LaCrOS2 (Pnma): theory against experiment

Volume. Experiment gives 17.41 Å³/atom (diffraction). Calculations give 17.68 Å³/atom with r2SCAN, 17.71 Å³/atom with PBE and 17.46 Å³/atom with r2SCAN+rVV10.